{"formula": "trigonal Te", "sg": "P3121", "case": "+3.6% biaxial strain in the (0001) plane, other dimensions held", "experimental value": "unstrained Te (P3221): highest zone-centre phonon 141 cm⁻¹ (Raman at room temperature)", "xc": "DFT-LDA", "remark": "without LO-TO splitting", "highest-frequency Γ mode without LO–TO splitting [cm-1]": 127}
{"formula": "NiCo₂Ru", "sg": "P6̄m2", "xc": "WC", "remark": "doubtful: it includes the strain energy of another functional's geometry", "E_f [eV/atom]": 0.13}
{"formula": "CdZnO2", "sg": "R3m", "xc": "vdW-DF-cx+U", "remark": "doubtful: the gap is so narrow that the bands may be inverted", "directional harmonic mean hole mass ⟨1/mh*⟩⁻¹ [mₑ]": 0.200}
{"formula": "PbCaRu2O6", "sg": "I-42m", "xc": "r2SCAN meta-GGA", "theoretical E_gap [eV]": 0.00}
{"formula": "ScSbSeTe2", "sg": "P21/m", "xc": "PET-OMAD-S+D3(BJ) (machine-learned potential)", "minimum optical phonon frequency ω_min at the Γ point (imaginary modes negative) [cm-1]": 45.64}
{"formula": "CuAuLi", "sg": "Imma", "xc": "LAK", "D(E) averaged from about 0.2 eV below to about 0.2 eV above EF [states/eV per atom]": 0.275}
{"formula": "Pd5NiGe3", "sg": "Amm2", "xc": "TPSS", "D(E) averaged from about 0.2 eV below to about 0.2 eV above EF [states/eV per atom]": 0.238}
{"formula": "L12 Ni₃Ge", "case": "on the lattice of Ni3Mn", "xc": "DFT (PBE)", "average vF [10⁵ m/s]": 1.665, "largest on-site spin moment [μ_B]": 0.000}
{"formula": "Ti₃GeO₈", "sg": "Cm", "xc": "rigid-ion Morse (force field)", "average volume per atom [A^3/atom]": 11.1}
{"formula": "Cd₂GeSiO₆", "sg": "R3", "xc": "SevenNet-0 (machine-learned potential)", "elastic stiffness constant C44 [GPa]": 26.12, "Poisson's ratio (Voigt–Reuss–Hill average)": 0.360, "polycrystalline longitudinal elastic wave velocity vl [km s⁻¹]": 5.876, "transverse sound velocity vt of the polycrystalline aggregate [km s⁻¹]": 2.748, "Debye temperature ΘD from the average sound velocity [K]": 410.8}
{"formula": "alpha-NaN₃", "case": "at 6 GPa", "xc": "rev-vdW-DF2", "directional harmonic mean hole mass ⟨1/mh*⟩⁻¹ [mₑ]": 2.280}
{"formula": "VTaO₅", "sg": "I4mm", "xc": "HSE06 hybrid DFT", "theoretical E_gap [eV]": 1.37}